First-principles data

Within PBEsol, YGa2 in P6/mmm (+3% uniaxial strain along [0001], other dimensions held) is found to have a DOS within ~0.2 eV of EF of 0.397 states/eV per atom, a mean Fermi speed of 6.541 10⁵ m/s and an E_strain of 5.572 meV per atom.
Within PET-MAD-S 1.6 (machine-learned potential), Cd2SnSe2Te in P3m1, no. 156 (at p = 1.5 GPa) is found to have an atomic volume of 25.4 Å³/atom.
Within r2SCAN, Ca2H3PO6 in P-62m, no. 189 (remark: doubtful: two programs disagree under PBEsol) is found to have a lowest zone-center optical phonon frequency (negative if imaginary) of 89.10 1/cm and a Δn (ne − no) of -0.009.
Ag2O3 in Fdd2 (-0.5% uniaxial strain along [001]) was studied in PBEsol (remark: doubtful: the result may have an error that comes from the set-up or the analysis), where its average electron effective mass equals 0.88 m0.
Within PBE, alpha′-Ag3In (at p = 5 GPa) (remark: doubtful) is found to have a DOS within ~0.2 eV of EF of 0.300 states/eV per atom.
Al3PNSb in P3m1, no. 156 was studied in PBE, where its C33 equals 163.2 GPa, its C44 equals 22.22 GPa, its Poisson's ratio from the Hill-averaged bulk and shear moduli equals 0.349, its longitudinal sound velocity vl (polycrystalline) equals 5.366 km s⁻¹, its vt (polycrystal) equals 2.586 km s⁻¹ and its Debye temperature from elastic constants equals 321.9 K.
β-MnO2 in P42/mnm, no. 136 (-1% (100) biaxial strain) was studied in PBEsol, where its atomic volume equals 9.1 Å³/atom. When unstrained MnO2 (P42/mnm) is measured, the volume is 9.26 Å³/atom (diffraction).
Within LDA, GeC in Imm2 is found to have an atomic volume of 13.6 Å³/atom.
Within PBEsol, Co4InBi in P-6m2, no. 187 (at p = 6 GPa) is found to have a volumetric strain of -4.045 %.
Within PET-MAD-S 1.6 (machine-learned potential), B2 MgAu in Pm-3m is found to have an atomic volume of 17.6 Å³/atom. In the lab, it shows a volume of 17.48 Å³/atom (diffraction).
wurtzite AlSb in P63mc, no. 186 (shear strain of +1.5% between the [11-20] and [0001] directions) was studied in PBE (remark: doubtful), where its total (electronic + ionic) dielectric constant equals 13.1. In experiments on unstrained AlSb (zincblende, F-43m), the static permittivity is 11.
Within PET-OMat-S (machine-learned potential), Nb5Mo3 in R32, no. 155 is found to have a C44 of 70.26 GPa, a Poisson's ratio from the Hill-averaged bulk and shear moduli of 0.386, a longitudinal sound velocity vl (polycrystalline) of 5.478 km s⁻¹, a vt (polycrystal) of 2.361 km s⁻¹ and a Debye temperature from elastic constants of 304.9 K.
Within PBE, BAlN2 in P-4m2, no. 115 (remark: without LO-TO splitting) is found to have a highest-frequency Γ mode without LO–TO splitting of 927 1/cm.
Within PBEsol, In2NSb in P-4m2, no. 115 is found to have an atomic volume of 23.6 Å³/atom.
Within LDA, AlGe2TaO6 in Fm-3m is found to have an atomic volume of 11.0 Å³/atom.
B1 ZrN was studied in TPSS, where its bulk elastic modulus equals 259 GPa. Experiment gives it a bulk modulus of 249 GPa (cubic rocksalt).
Within bond-order (force field), ZnTe (-1% (111) biaxial strain) is found to have an E_strain of 1.748 meV per atom and a direction-averaged in-plane stress σip (positive for tension) of -1.039 GPa.
Within LDA, AlTaO4 in Cmc21, no. 36 (uniaxial strain ε = -1.5% along [001]) (remark: doubtful) is found to have an average electron effective mass of 2.08 m0.
Within PBEsol, Ge2Si in Imma (+2.25% shear strain between [001] and [100]) (remark: doubtful: the gap is so narrow that the bands may be inverted) is found to have a directionally averaged hole effective mass (harmonic mean) of 0.114 m0.
Mo2Si5C7 in R3m, no. 160 (at p = 2 GPa) was studied in PBEsol, where its atomic volume equals 10.9 Å³/atom.
MnFe in P4/mmm, no. 123 (-3% (100) biaxial strain) was studied in PBE (remark: doubtful), where its DOS within ~0.2 eV of EF equals 1.510 states/eV per atom, its mean Fermi speed equals 3.199 10⁵ m/s, its E_strain equals 38.60 meV per atom and its direction-averaged in-plane stress σip (positive for tension) equals -20.63 GPa.
ZnS in P3m1, no. 156 was studied in PET-OMat-S (machine-learned potential), where its atomic volume equals 20.2 Å³/atom. When ZnS (10-layer polytype, P63mc) is measured, the volume is 19.76 Å³/atom (diffraction).
Within PBE, LaAlSi in I41md, no. 109 is found to have an atomic volume of 22.9 Å³/atom.
Within PBEsol+D3(BJ), InGaAl2O6 in R32 (R32 order with 100% unlike pairs) is found to have an average electron effective mass of 0.28 m0.